[DFT (r2SCAN)] lithium oxide (space group No. 129): mean atomic volume = 8.0 A^3/atom; vs observed: Li2O (Fm-3m): volume = 8.18 Å³/atom (diffraction)
[DFT (r2SCAN)] NiAs-type vanadium monotelluride: maximum atomic magnetic moment μ_max = 2.54 Bohr magnetons, magnetization = 0.00 T, energy of the lowest non-ferromagnetic order relative to the ferromagnetic state = -151 meV per magnetic atom
[DFT (r2SCAN)] KBaTa2S6 (space group P-3): mass density = 4.96 g/cm3, cohesive energy (E_coh) = 5.21 eV atom⁻¹, density of states at the Fermi level = 0.021 per eV per atom
[r2SCAN+rVV10] CoMnMoO6 (space group No. 102): mean atomic volume = 10.0 A^3/atom
[hybrid DFT (HSE06)] alpha-ZrNI (space group Pmmn): calculated electronic band gap = 2.19 eV
[r2SCAN+U] LaMnO3 (space group C2/c): E_form = -3.01 eV atom⁻¹; vs observed: LaMnO3 (Pnma): formation enthalpy = -1425 kJ/mol, or -2.954 eV/atom (298.15 K, experimental standard enthalpy)
[DFT (PBE)] Cs3Rh8Te8 (space group No. 12): net magnetic moment μ = 0.00 μ_B/atom
[DFT (r2SCAN)] AuNaO4S (space group No. 15): net magnetic moment μ = 0.00 μ_B/atom
[rev-vdW-DF2] Cu4KSe3 (space group No. 123): mean atomic volume = 19.4 A^3/atom
[DFT (r2SCAN)] nickel beryllide (space group No. 227): mass density = 6.12 g/cm3, ΔE vs. competing phases = 275 meV per atom, cohesive energy (E_coh) = 4.41 eV atom⁻¹, density of states at the Fermi level = 0.49 per eV per atom; vs observed: NiBe (Pm-3m): density = 6.252 g/cm³ (X-ray density)
[r2SCAN+U] CoFe5O8 (space group No. 17): mass density = 5.19 g/cm3, ΔE vs. competing phases = -4 meV per atom
[DFT (r2SCAN)] Ca2Pt2Sn (space group C2/c): E_form = -1.03 eV atom⁻¹
[r2SCAN+rVV10] beta-PtI2 (space group P21/c): mass density = 7.68 g/cm3, cohesive energy (E_coh) = 3.18 eV atom⁻¹; vs observed: density = 7.65 g/cm³; PtI2 (phase not stated): cohesive energy = 2.87 eV per atom (heats of formation)
[hybrid DFT (HSE06)] AsOsP (space group No. 31): calculated electronic band gap = 1.36 eV
[DFT (r2SCAN)] CaPrAlO4 (space group I4mm): mean atomic volume = 11.9 A^3/atom
[DFT (r2SCAN)] CsLuTe2 (space group No. 194): mean atomic volume = 38.6 A^3/atom
[DFT (PBE)] Li2RhF7 (space group Cccm), species: F2: energy cost of F2 loss = 1.56 eV per molecule, mass loss as F2 in the first decomposition step = 7.6 %
[r2SCANh] LuHfSbO6 (space group P-31c): net magnetic moment μ = 0.00 μ_B/atom
[DFT (r2SCAN)] double perovskite Ca2MnReO6 (space group P21/c): E_form = -2.51 eV atom⁻¹
[DFT (r2SCAN)] Ca2Zr5O12 (space group P-1): calculated electronic band gap = 4.44 eV
[r2SCAN+rVV10] Pb2Pt (space group No. 225): mass density = 13.38 g/cm3, cohesive energy (E_coh) = 4.31 eV atom⁻¹, density of states at the Fermi level = 0.44 per eV per atom
[r2SCANh] cadmium dolomite (Mg0.5Cd0.5CO3): E_form = -1.88 eV atom⁻¹
[r2SCAN+rVV10] AgCrFeS3 (space group No. 8): E_form = -0.62 eV atom⁻¹
[r2SCAN0] yttrium metaphosphate (space group No. 20): E_form = -2.80 eV atom⁻¹
[DFT (r2SCAN)] La3Ni2Sn7 (space group No. 65): mass density = 7.62 g/cm3, cohesive energy (E_coh) = 4.32 eV atom⁻¹, density of states at the Fermi level = 0.34 per eV per atom
[DFT (r2SCAN)] As2CoNaNi (space group No. 119): mass density = 5.96 g/cm3, cohesive energy (E_coh) = 3.59 eV atom⁻¹, density of states at the Fermi level = 0.52 per eV per atom
[DFT (PBE)] BiCaNa (space group No. 62): mean atomic volume = 31.2 A^3/atom
[DFT (r2SCAN)] Nb5PbSe8 (space group No. 12): mean atomic volume = 21.1 A^3/atom
[r2SCAN+rVV10] GeTe2Th2 (space group No. 166): net magnetic moment μ = 0.00 μ_B/atom
[hybrid DFT (HSE06)] Au2HgSnTe4 (space group No. 7): calculated min. direct gap = 1.56 eV
[DFT (r2SCAN)] CCrGaMn (space group No. 186): maximum atomic magnetic moment μ_max = 2.75 Bohr magnetons, magnetization = 0.00 T, absolute spin polarisation at the Fermi level = 0.0 %, energy of the lowest non-ferromagnetic order relative to the ferromagnetic state = -5 meV per magnetic atom
[DFT (r2SCAN)] SrCaF4 (space group I41/amd): mean atomic volume = 14.8 A^3/atom